First-principles data

lutetium sesquisulfide (Lu2S3) (Ia-3)
functional: r2SCAN
E_f: -2.32 eV atom⁻¹

Ca3AgZnAl11Te20 (P1)
functional: r2SCAN
E_f: -0.73 eV atom⁻¹

Ruddlesden-Popper Sr2HfO4 (I4/mmm)
functional: r2SCAN
E_f: -3.43 eV atom⁻¹

CaCu5V2O12 (Pn-3)
functional: r2SCAN
E_f: -1.58 eV atom⁻¹

K6H4O (R-3c)
functional: r²SCAN+rVV10
E_f: -0.51 eV atom⁻¹

aluminium tetraoxycarbide (Al4CO4) (Cmc21)
functional: r²SCAN+rVV10
E_f: -2.50 eV atom⁻¹
observed: formation enthalpy = -2303 kJ/mol (powder, 298.15 K, vapour pressure measurements)

AgPb2Nb3O10 (Imm2)
functional: HSEsol
E_f: -2.17 eV atom⁻¹

Sc23CmTe12S24 (Pmm2)
functional: r²SCAN+rVV10
E_f: -1.93 eV atom⁻¹

PbNi37O38 (R-3)
functional: r²SCAN+U
E_f: -1.19 eV atom⁻¹

Ti3Si2 (P4/mbm)
functional: r2SCAN
E_f: -0.80 eV atom⁻¹

Ta14InGa3SnC10 (P3m1)
functional: r2SCAN
E_f: -0.60 eV atom⁻¹

Na3LiNiSn4O12 (P2/m)
functional: r2SCAN
E_f: -1.68 eV atom⁻¹